- rutile chromium dioxide: r2SCAN+D3 longitudinal elastic wave velocity 9.24 km/s, transverse speed of sound 5.00 km/s, Debye temperature T_D 772 K
- epsilon-FeSi [P213]: vdW-DF-cx B_0 231 GPa; vs experiment: bulk modulus = 176 GPa (B20, single crystal, single-crystal X-ray diffraction)
- rocksalt table salt: HSE06+D3 a 5.518 Å; vs experiment: a = 5.64 Å (298 K)
- perovskite samarium scandate: r2SCAN meta-GGA isotropic modulus of rigidity 89.5 GPa, elastic stiffness c11 311 GPa, elastic stiffness c12 120 GPa, elastic stiffness c13 131 GPa, elastic stiffness c44 88.7 GPa
- ThSi2-type barium digermanide: rVV10 a 4.838 Å, lattice parameter c 15.040 Å; vs experiment: a = 4.755, c = 14.731 Å (diffraction)
- tetragonal cesium superoxide: SCAN net magnetization 0.33 μB per atom
- wolframite-type MgWO4 [P2/c]: PET-OMATPES (a learned potential that was trained on r2SCAN), at its own relaxed structure and not DFT's average volume per atom 11.0 A^3/atom; vs experiment: volume = 10.98 Å³/atom (diffraction)
- CoGa₃ [#136]: HSE06 hybrid DFT Co spin moment 0.00 Bohr magnetons
- chalcopyrite CdSnAs2 [I-42d]: rev-vdW-DF2 isotropic modulus of rigidity 22.5 GPa, isotropic Young's modulus 58.7 GPa, aggregate Poisson's ratio 0.304, elastic stiffness c11 69.4 GPa, elastic stiffness c12 40.4 GPa, elastic stiffness c13 40.5 GPa; vs experiment: Young's modulus = 75 GPa
- 3R-zirconium dichloride: PBE+D3 a 3.375 Å, lattice parameter c 19.294 Å; vs experiment: a = 3.382, c = 19.378 Å (3-layer polytype, single crystal, single-crystal X-ray diffraction)
- Sr4V2O4(Se2O5)(SeO3)4 [Fdd2]: revPBE+D3 ΔE_f -1.74 eV/atom
- Heusler Ni2TiGa [Fm-3m], on the r2SCAN structure: RPA atomization energy per atom 4.50 eV/atom
- L12-ordered Mn₃Ir: B3LYP Mn spin moment 4.17 Bohr magnetons; vs experiment: ordered moment = 2.6 μB (L12 (AuCu3 type), for Mn)
- spinel cadmium chromium sulfide [#227], single point on the r2SCAN geometry: G0W0 from r2SCAN with spin-orbit coupling computed bandgap 1.91 eV; vs experiment: optical gap = 1.57 eV (spinel, optical measurements)
- fluorite-type SrCl2 [Fm-3m]: HSE06 hybrid DFT computed bandgap 6.57 eV; vs experiment: band gap = 7.5 eV (Cl K and L2)
- scheelite gadolinium lithium fluoride: r2SCAN0 elastic stiffness c33 169 GPa, elastic stiffness c44 40.8 GPa, elastic stiffness c66 27.1 GPa
- Cu2O(SO4) [C2/m]: revPBE+D3 a 9.382 Å, unit cell dimension b 6.352 Å, lattice parameter c 7.662 Å, lattice parameter β 122.04 °; vs experiment: a = 9.355, b = 6.312, c = 7.628 Å (monoclinic dolerophanite, C2/m setting, x-ray diffraction, on the paper's own axes)
- gadolinium monosilicide [#62]: PET-OMATPES (a learned potential that was trained on r2SCAN), at its own relaxed structure and not DFT's ΔE_f -0.85 eV/atom
- ThOS [P4/nmm]: r2SCAN0 computed direct band gap 3.01 eV; vs experiment: band gap = 2.22 eV (single crystal, single-crystal optical absorption)
- ferberite (iron(II) tungstate): MS2 net magnetization 0.00 μB per atom
- 1T-titanium diselenide: revPBE (remark: it relaxed far from the starting structure; from a calculation that gave no moduli) elastic stiffness c11 64.9 GPa, elastic stiffness c12 13.4 GPa, elastic stiffness c13 0.1 GPa, elastic stiffness c33 0.3 GPa, elastic stiffness c44 0.0 GPa, elastic stiffness c66 25.8 GPa; vs experiment: C11 = 120 GPa, C12 = 42 GPa, C33 = 39 GPa, C44 = 14.3 GPa (trigonal, single crystal, inelastic neutron scattering), C66 = 39 GPa (trigonal, single crystal, inelastic neutron scattering)
- tetragonal zircon bismuth orthovanadate [#141]: vdW-DF2 ΔE_f -2.25 eV/atom
- EuBiW₂O₉ [#62]: r2SCAN0 computed bandgap 4.18 eV
- thorium sesquisulfide [#62]: LAK average volume per atom 24.5 A^3/atom; vs experiment: volume = 23.61 Å³/atom (diffraction)